DFT results

- tetragonal Fe2Ni (110) surface [I4/mmm], 7.0 Å slab: PBE density of states within about 0.2 eV of the Fermi level 1.095 states/eV per atom, spin polarisation near the Fermi level -66.51 %, largest spin moment on one atom 2.865 μB
- monoclinic Ni2AlIn5 [P2/m]: vdW-DF-cx energy of formation 0.15 eV/atom
- Ti2P [P31m], Se substituting for P (site 2 of 2), 1 in 9: PET-MAD-S 1.6 (machine-learned potential) substitution energy 0.71 eV
- monoclinic WMoS3Se [Pm], isolated sheet, layer count 2: PBE+D3(BJ) (remark: doubtful) ionization energy 5.52 eV
- orthorhombic HfTiC (100) surface [Cmmm], 10.6 Å slab: MACE-MPA-0 (machine-learned potential) surface energy 2.01 J/m2
- monoclinic GeSiO4 (001) surface [P21/c], 4.7 Å slab: HSE06@PBE electron affinity 5.55 eV
- Mg3Zn2O5 [Immm], Ga substituting for Zn, 1 in 10: PBE lattice constant a 3.047 Å, lattice constant b 4.297 Å, lattice constant c 15.20 Å, mean distance from the doped site to its 6 nearest neighbours 2.077 Å, change in volume per atom 1.104 %
- cubic Au3Cd [Pm-3m]: PBE volume 18.6 Å³/atom; vs lab value: Au3Cd (P4/mmm): volume = 17.46 Å³/atom (diffraction)
- orthorhombic CoFe (010) surface [Imma], 7.9 Å slab: EAM (force field) surface energy 1.76 J/m2
- orthorhombic ZrTe5 [Cmcm]: PET-MAD-S 1.6+D3(BJ) (machine-learned potential) volume 33.3 Å³/atom
- trigonal PdInSn [P3m1], Sn_In (q = 0), 27-atom simulation cell: r²SCAN density of states within about 0.4 eV of the Fermi level 0.363 states/eV per atom
- tetragonal Ti2AgIn (110) surface [P4mm], 4.6 Å slab: optB88-vdW work function 4.15 eV
- trigonal Sc2Ge2SeS4 [P3m1]: rev-vdW-DF2 volume 21.1 Å³/atom
- willemite-II Si3N4 [I-43d], V_Si (q = 0), 28-atom supercell, N-rich conditions: PBEsol defect formation energy 8.07 eV
- NbBi [I41md], (110) surface, 6.8 Å film: PBE work function 3.81 eV
- trigonal In6Ga6TeS2Se9 [P31m]: PBE+D3(BJ) lattice constant a 6.727 Å, lattice constant c 16.61 Å